formula & space group & case & functional & remark & result & measured \\
\hline
B19 WIr & - & -0.75% biaxial strain in the (100) plane & r2SCAN & without LO-TO splitting & highest zone-center phonon frequency 193 cm⁻¹ & - \\
Ta$_2$CuAl$_3$ & No. 166 & - & PBEsol & - & theoretical band gap 0.00 eV & - \\
weberite-type La3TaO7 & Cmcm & -1% uniaxial strain along [100] & N12 & - & volume 14.6 Å³ per atom & - \\
BaSbO$_3$ & No. 148 & -0.75% biaxial strain in the (11-20) plane & PBEsol & - & volume 15.0 Å³ per atom & - \\
ordered Zr$_{0.5}$Ti$_{0.5}$C & No. 123 & - & PBEsol & - & resistivity from phonons at 300 K (in the basal plane) 20.83 μΩ cm; resistivity from phonons at 300 K (along c) 20.57 μΩ cm; electron-phonon coupling constant λ 0.239; electrons' mean free path at 300 K 14.27 nm & - \\
LaHfCu$_2$ & No. 123 & on the lattice of LaHfRh2 & r2SCAN & - & lowest optical phonon at the zone centre (negative if imaginary) 64.77 cm⁻¹ & - \\
Nb4WCN4 & P-6m2 & - & r2SCAN & - & resistivity from phonons at 300 K (in the basal plane) 28.24 μΩ cm; resistivity from phonons at 300 K (along c) 366.0 μΩ cm; electron-phonon coupling constant λ 0.251; electrons' mean free path at 300 K 6.954 nm & - \\
Pd$_5$Al$_7$ & No. 107 & - & SevenNet-l3i5 (machine-learned potential) & - & shear modulus (Hill average) 24.52 GPa; Young's modulus (Hill average) 68.96 GPa; elastic constant C11 161.8 GPa; elastic constant C12 110.9 GPa; elastic constant C13 105.9 GPa; elastic constant C33 139.9 GPa & - \\
ordered Na$_{0.5}$Li$_{0.5}$HgI$_3$ & No. 8 & - & HSE06 & - & theoretical band gap 2.38 eV & - \\
CaPbC$_4$N$_4$S$_4$ & No. 5 & - & HSE06 & - & volume 18.7 Å³ per atom & - \\
BiTeSe & C2/m & - & PBEsol & - & formation energy -0.22 eV per atom & - \\
MgSnO3 & P21/m & -2.4% uniaxial strain along [010], other dimensions held & PET-OMat-S (machine-learned potential) & - & lowest optical phonon at the zone centre (negative if imaginary) 87.60 cm⁻¹ & - \\
ordered Ba$_{0.8}$Sr$_{0.2}$Te & No. 166 & - & PBEsol & - & formation energy -1.78 eV per atom & - \\
LiScSn$_2$O$_6$ & No. 146 & - & LDA & without LO-TO splitting & highest zone-center phonon frequency 666 cm⁻¹ & - \\
cristobalite-type BAsO4 & I-4 & -2.4% biaxial strain in the (110) plane & r2SCAN & - & volume 11.1 Å³ per atom & unstrained BAsO4 (I-4): volume 11.26 Å³/atom (diffraction) \\
ordered Sn$_{0.375}$Si$_{0.125}$Ge$_{0.5}$ & No. 8 & -3% uniaxial strain along [001] & PBEsol & - & lowest optical phonon at the zone centre (negative if imaginary) 25.15 cm⁻¹ & - \\